Calculated properties

Al1 Ga1 Mg1 Se4 (I-4), at 4 GPa / AM05 / volume 23.1 Å³ per atom
C1 O2 Ti2 (I-4m2), at 12 GPa / MACE-MPA-0 (machine-learned potential) / volume 11.4 Å³ per atom
BaSrHfTiO6 (Pmmm) / WC / volume 13.1 Å³ per atom
ordered AgCl0.25I0.75 (P3m1) / LDA / volume 27.9 Å³ per atom
I1 Sc1 Se2 Sn1 (I-4m2) / PET-OMAD-S (machine-learned potential) / volume 32.4 Å³ per atom
Eu2Co12P7 (P-6) / PBE+U / volume 12.3 Å³ per atom
2H beta-gallium(II) selenide, +0.8% biaxial strain in the (0001) plane / PET-OMat-S+D3(BJ) (machine-learned potential) / volume 24.9 Å³ per atom [measured: unstrained GaSe (P63/mmc): volume = 24.13 Å³/atom (diffraction)]
Al12 Cr1 Mo1 Ti2 (P4/mmm) / PET-OMat-S (machine-learned potential) / volume 15.3 Å³ per atom
SnO (Cmce) / r²SCAN+rVV10 / volume 17.6 Å³ per atom [measured: SnO (P4/nmm): volume = 18.13 Å³/atom (296 K, diffraction)]
niobium metal / MEAM (force field) / volume 18.0 Å³ per atom [measured: volume = 17.98 Å³/atom (diffraction)]
La1 Rh1 Si3 (I4mm) / PW91 / volume 18.2 Å³ per atom
Na1 Nb1 S1 Se1 (P-6m2), -1.5% uniaxial strain along [0001] / LDA / volume 17.9 Å³ per atom
C6 Si5 Sn1 (Cm), -2% biaxial strain in the (001) plane / PBE / volume 10.9 Å³ per atom
CoNiSi2 (Pmm2) / PBEsol / volume 11.1 Å³ per atom
Co1 Ir1 Pt2 Si4 (Pm) / PBE / volume 14.2 Å³ per atom
mercuric selenide (P3_221) / PBE (remark: doubtful) / volume 29.9 Å³ per atom [measured: HgSe (F-43m): volume = 27.98 Å³/atom (diffraction)]